First-principles data

With HSE06, we obtain for Hg5SSeTe3 (R3m) (-0.8% biaxial strain in the (0001) plane) a theoretical band gap of 0.00 eV.
Calculations on C18H10Cl2O2S2 (P2_1/c) with HSE06+D3(BJ) yield a theoretical band gap of 1.91 eV.
Calculations on Y3Pd2In3 (P-62m) (ε_biax = -2.4% in the (0001) plane) with HSEsol yield a theoretical band gap of 0.00 eV.
Calculations on 2H-niobium disulfide (uniaxial strain ε = +2% along [11-20]) with optB88-vdW yield a theoretical band gap of 0.00 eV. Experimentally, unstrained NbS2 (P63/mmc) has a band gap of 0 eV (a metal, no gap).